PET-OMat-S (machine-learned potential) predicts that fluorite-type PtAl<sub>2</sub> [Fm-3m, #225] has an atomic volume of 17.6 Å3/atom. Measurements on PtAl2 (Fm-3m) find a volume of 17.20 Å³/atom (diffraction).

MACE-MPA-0 (machine-learned potential) gives CoNiSi<sub>4</sub> [P4/mmm, #123] an atomic volume of 13.1 Å3/atom.

GFN1-xTB (tight binding) predicts that Ti3CN2 [Fmmm] has an atomic volume of 9.4 Å3/atom.

GFN1-xTB (tight binding) gives W<sub>2</sub>S<sub>3</sub>Se [Cm, #8] (-1% [010] uniaxial strain) an atomic volume of 17.2 Å3/atom.

PBEsol gives MgCN<sub>2</sub> [R-3m, #166] an atomic volume of 10.8 Å3/atom.

MACE-MPA-0 (machine-learned potential) gives In<sub>5</sub>GaNAs<sub>5</sub> [Cm, #8] an atomic volume of 26.0 Å3/atom.

r²SCAN predicts that Sc<sub>3</sub>Ga<sub>5</sub>BAl<sub>3</sub>N<sub>12</sub> [P31m, #157] (-2% biaxial strain parallel to (10-10)) has an atomic volume of 11.1 Å3/atom.

revTPSS predicts that GaB<sub>3</sub>P<sub>4</sub> [P-43m, #215] has an atomic volume of 13.6 Å3/atom.

MACE-MPA-0 (machine-learned potential) gives V<sub>6</sub>GaSi [Pm-3, #200] (+3% biaxial strain parallel to (001)) an atomic volume of 13.6 Å3/atom.

SCAN gives Sr<sub>2</sub>PbZrO<sub>6</sub> [Fm-3m, #225] (P = 2.5 GPa) an atomic volume of 14.5 Å3/atom.

LDA predicts that CSiO<sub>4</sub> [F-43m, #216] has an atomic volume of 13.1 Å3/atom.

Buckingham (force field) gives brookite (TiO<sub>2</sub>) an atomic volume of 10.6 Å3/atom. Experiment gives it a volume of 10.72 Å³/atom (diffraction).